{"formula": "Ga6MoTi", "sg": "I4_1/amd, No. 141", "xc": "r²SCAN", "enthalpy of formation [eV per atom]": -0.27}
{"formula": "Sc3V7C8", "sg": "I4/m", "xc": "r²SCAN", "enthalpy of formation [eV per atom]": -0.65}
{"formula": "Te7Y6Zr", "sg": "R-3, No. 148", "xc": "r²SCAN+rVV10", "enthalpy of formation [eV per atom]": -1.41}
{"formula": "GeSi7Ti4", "sg": "P-1, No. 2", "xc": "r²SCAN", "enthalpy of formation [eV per atom]": -0.52}
{"formula": "VMoC", "sg": "P3m1", "xc": "r²SCAN", "enthalpy of formation [eV per atom]": -0.35}
{"formula": "Mg25Sn2As14", "sg": "P1", "xc": "r²SCAN+rVV10", "enthalpy of formation [eV per atom]": -0.68}
{"formula": "Be2SSe", "sg": "P6_3mc, No. 186", "xc": "HSEsol", "enthalpy of formation [eV per atom]": -1.07}
{"formula": "Cu2Ni8Te9", "sg": "P4, No. 75", "xc": "r²SCAN", "enthalpy of formation [eV per atom]": -0.02}
{"formula": "As16Ge7InTlZn7", "sg": "P1, No. 1", "xc": "HSE", "enthalpy of formation [eV per atom]": -0.20}
{"formula": "Ba3Mo2O9", "sg": "R-3c, No. 167", "xc": "r²SCAN+U", "enthalpy of formation [eV per atom]": -2.72}
{"formula": "Sr3Sn2Se5", "sg": "C2/m", "xc": "r²SCAN+rVV10", "enthalpy of formation [eV per atom]": -1.58}
{"formula": "GaNi2Si3", "sg": "P4_2/mcm, No. 132", "xc": "r²SCAN", "enthalpy of formation [eV per atom]": -0.38}
{"formula": "Li2NaO12Si4V", "sg": "P2_1, No. 4", "xc": "r²SCAN", "enthalpy of formation [eV per atom]": -2.80}
{"formula": "HHf4N4Ta", "sg": "I4/m, No. 87", "xc": "GGA-PBEsol", "enthalpy of formation [eV per atom]": -1.52}
{"formula": "LaPtGe", "sg": "P63/mmc", "xc": "r²SCAN", "enthalpy of formation [eV per atom]": -1.17}
{"formula": "AuRuV2", "sg": "P4/nmm, No. 129", "xc": "r²SCAN", "enthalpy of formation [eV per atom]": -0.22}
{"formula": "CsScO2", "sg": "R-3m", "xc": "r²SCAN+rVV10", "enthalpy of formation [eV per atom]": -2.89}
{"formula": "FeB", "sg": "Pccn", "expt.": "FeB (Pnma): formation enthalpy = -73 kJ/mol (quoted from thermochemical reference data)", "xc": "r²SCAN", "enthalpy of formation [eV per atom]": -0.12}
{"formula": "MgNiPt2", "sg": "I4/mmm", "xc": "r²SCAN", "enthalpy of formation [eV per atom]": -0.50}
{"formula": "C2CsO4Rb", "sg": "P2_1/c, No. 14", "xc": "r²SCAN+rVV10", "enthalpy of formation [eV per atom]": -1.71}
{"formula": "HoNaSe4Sn2", "sg": "Pbam, No. 55", "xc": "r²SCAN", "enthalpy of formation [eV per atom]": -1.20}
{"formula": "Ga2GeTe", "sg": "I-42d, No. 122", "xc": "HSE06+D3", "enthalpy of formation [eV per atom]": -0.21}
{"formula": "Pd2SbSr2", "sg": "Immm, No. 71", "xc": "r²SCAN", "enthalpy of formation [eV per atom]": -0.88}
{"formula": "Ge24MoSbSn7Te31", "sg": "R3m, No. 160", "xc": "r²SCAN+rVV10", "enthalpy of formation [eV per atom]": -0.06}